Simulation summary

mTASK predicts that layered hexagonal MgMoN2 (+4.5% shear strain between [11-20] and [0001]) has a strong-absorption onset (α = 10 μm⁻¹) of 2.393 eV, an optical reflectance for 589 nm light of 34.38 %, a refractive index at a wavelength of 589 nm of 3.832, an optical extinction coefficient at a wavelength of 589 nm of 0.104, a refractive index at a wavelength of 193 nm of 2.965 and an optical extinction coefficient at a wavelength of 193 nm of 1.762.

HSE gives MoCrSb4 (molybdenum chromium antimonide) in No. 8 a density of states N(E) averaged over approximately E_F ± 0.4 eV of 0.294 states/eV per atom and a largest atomic spin magnetic moment of 3.481 Bohr magnetons.

DD-r2SCANH predicts that Bi2Si2O7 in No. 12 (-0.5% biaxial strain in the (001) plane) has a calculated band gap of 4.37 eV.

PET-OMat-S (machine-learned potential) gives YPd5Ge2 (yttrium palladium germanide) in No. 71 a ΔH_f of -0.67 eV per atom.

r²SCAN gives Ni4CuAl3 intermetallic in No. 47 a cell volume per atom of 11.5 Å^3/atom.

r²SCAN gives WC-type ZrTe an a of 3.808 Å, a unit-cell edge length c of 3.867 Å, a crystallographic density D_x of 7.484 g/cm3, an average nearest-neighbor distance of 2.928 Å, a distance from zirconium to the closest atom in its first coordination shell of 2.928 Å and a d_max from Zr to its first coordination shell of 2.928 Å. In the lab, it shows a = 3.76, c = 3.86 Å (diffraction).

MACE-MPA-0 (machine-learned potential) gives Mg4SnO5 (magnesium tin oxide) in No. 79 a bulk modulus K of 96 GPa.

HSE gives GaNbO4 in C2/m a calculated minimum direct energy gap of 5.426 eV.